(001)-oriented Co$_{2}$NiCu$_{2}$ surface (space group Immm, no. 71), 18.6 Å thick film; DFT-PBEsol; average distance from each atom to its closest neighbor: 2.427 angstrom; slab thickness d between the centres of the outermost atoms: 17.21 angstrom; min. internuclear distance: 2.389 angstrom
Cd$_{3}$ZnS$_{2}$Se$_{2}$ (space group R3m, no. 160), sulfur-site chlorine (next to 4 Cd), x_Cl = 25%; DFT-PBEsol; a: 4.139 angstrom; lattice constant c: 41.75 angstrom; average bond length at the dopant site (4 nearest neighbors): 2.766 angstrom; per-atom volume change ΔV/V$_{0}$: 3.246 %
GeSiN$_{2}$O (space group Cm, no. 8), neutral vacant germanium site, 30-atom supercell; DFT-r2SCAN; net spin magnetic moment per cell: 4 Bohr magnetons; largest atomic spin magnetic moment: 0.712 Bohr magnetons
MgZnO2 (space group P3m1), (11-20) surface, 4.9 Å film; DFT-r2SCAN; surface energy: 1.38 J m⁻²
half-Heusler ScAuSn; SCAN; average volume per atom: 22.0 Å³ per atom [measured: volume 22.04 Å³/atom (diffraction)]
TaW3Si8 (space group Cmmm); PET-MAD-S 1.6 (machine-learned potential); formation energy from the elements: -0.32 eV atom⁻¹
C40 VSi2 (space group P6422), (0001) surface, 4.2 Å film; DFT-r2SCAN; D(E) averaged from about 0.2 eV below to about 0.2 eV above E$_{F}$: 0.728 states/eV per atom
(100)-oriented GaAl$_{4}$Sb$_{5}$ surface (space group Imm2, no. 44), 4.4 Å thick film; DFT-HSE06; E$_{vac}$ − E$_{VBM}$: 5.56 eV
NaAg$_{2}$Br$_{2}$I (space group P3m1, no. 156), neutral silver interstitial, 24-atom supercell; DFT-PBEsol; displacement d$_{max}$ of the most displaced host atom: 2.446 angstrom
(100)-oriented Cu$_{4}$Al$_{3}$ surface (space group C2/m, no. 12), 12.7 Å thick film; DFT-r2SCAN; workfunction: 4.44 eV
Co3B (space group Pnma), (100) surface, 7.6 Å film; DFT-PBEsol; surface energy: 3.23 J m⁻²
(110)-oriented β-SiC surface, H-terminated 4.6 Å slab; HSE06@PBE; calculated E$_{g}$ (direct): 3.866 eV [measured: bulk SiC (3C, F-43m): smallest direct gap 6.0 eV (298 K)]
Hf$_{3}$Zr$_{4}$ON$_{6}$ (space group P1, no. 1), well-separated dopants; DFT-r2SCAN (remark: doubtful); defect pairing energy (negative when pairing is favourable): 0.315 eV
HfZrSi$_{2}$O$_{8}$ (space group I-4m2, no. 119); DFT-PBEsol; energy relative to the composition-weighted average of HfSiO$_{4}$ and ZrSiO$_{4}$ in their I41/amd forms: 0.154 meV atom⁻¹
(100)-oriented Cd3SSeTe surface (space group Imm2), slab thickness = 6.6 Å; DFT-PBEsol; E$_{vac}$ − E$_{VBM}$: 5.41 eV
InSb (space group Pa-3), (001) surface, 11.9 Å film; DFT-PBE (remark: doubtful: the gap is so narrow that the bands may be crossed or inverted); calculated E$_{gap}$: 0.10 eV [measured: bulk InSb (sphalerite, F-43m): band gap 0.18 eV (at Γ)]
Al5BN4P2 (space group P3m1), neutral Al vacancy (site 3 of 5), 36-atom cell, from the pure elements; DFT-PBE (remark: doubtful: it includes the strain energy of another functional's geometry); energy of formation: 1.35 eV
Ag$_{2}$PdO$_{2}$ (space group C2/m, no. 12), palladium-site bismuth, 1 out of 7; SevenNet-0 (machine-learned potential); energy of substitution: -0.96 eV
Pd, (001) film, about 10 Å thick; DFT-PBEsol; D(E) averaged from about 0.2 eV below to about 0.2 eV above E$_{F}$: 2.179 states/eV per atom
InSc$_{2}$AlO$_{6}$ (space group R3, no. 146); DFT (LDA); formation energy from the elements: -3.23 eV atom⁻¹
hcp Re (space group P63/mmc), (11-20) surface, 6.9 Å film; DFT-PBEsol; average distance from each atom to its closest neighbor: 2.560 angstrom; slab thickness d between the centres of the outermost atoms: 5.241 angstrom; min. internuclear distance: 2.545 angstrom
orthorhombic tridymite (SiO$_{2}$) (space group C222$_{1}$, no. 20), (110) face, 4.4 Å thick film; DFT-PBE; average distance from each atom to its closest neighbor: 1.639 angstrom; slab thickness d between the centres of the outermost atoms: 2.290 angstrom; min. internuclear distance: 1.617 angstrom
SnZrF$_{6}$ (space group P2/c, no. 13); PBE0@PBE; calculated E$_{g}$ (direct): 6.013 eV
KTaO$_{3}$ (space group R-3, no. 148); DFT-PBE; formation energy from the elements: -2.65 eV atom⁻¹ [measured: KTaO3 (perovskite, Pm-3m): formation enthalpy -1408 kJ/mol (powder, calorimetry)]
Zn5S4Te (space group I-4m2), I substituting for S (site 1 of 2), 25% I; BLYP (remark: doubtful); net spin magnetic moment per cell: 0.017 Bohr magnetons; largest atomic spin magnetic moment: 0.003 Bohr magnetons
(111)-oriented L12 Pd$_{3}$Fe surface, 11.0 Å thick film; DFT-r2SCAN (remark: doubtful: it includes the strain energy of another functional's geometry); surface energy: 1.61 J m⁻²
ScAl3O6 (space group Cm); DFT-PBEsol; average volume per atom: 9.6 Å³ per atom
LiHg$_{3}$ (space group P6$_{3}$/mmc, no. 194); DFT-r2SCAN; a: 6.457 angstrom; lattice constant c: 4.784 angstrom [measured: a = 6.24, c = 4.79 Å (Ni3Sn type)]
TiO2, (100) film, about 9 Å thick; DFT-PBEsol; calculated E$_{gap}$: 2.40 eV
Y$_{4}$HfZr$_{3}$O$_{14}$ (space group R-3m, no. 166); DFT (LDA) (remark: doubtful: it includes the strain energy of another functional's geometry); energy relative to the composition-weighted average of Y$_{2}$Hf$_{2}$O$_{7}$ and Y$_{2}$Zr$_{2}$O$_{7}$ in their Fd-3m forms: 0.239 meV atom⁻¹
Si$_{2}$CGe (space group Cm, no. 8), (10-10) biaxial strain ε$_{∥}$ = +2%, ordered-cell indexing; DFT-PBE; D(E) averaged from about 0.4 eV below to about 0.4 eV above E$_{F}$: 0.234 states/eV per atom
Ga$_{2}$AlN$_{3}$ (space group R3, no. 146), nitrogen-site sulfur (site 3 of 4), x_S = 16.7%; LAK; calculated largest spacing between adjacent energy levels near the Fermi level: 2.651 eV; calculated energy gap between occupied and unoccupied states: 0.000 eV [measured: Ga2AlN3 (alloy, P63mc): band gap 4.09 eV (film, photoluminescence peak)]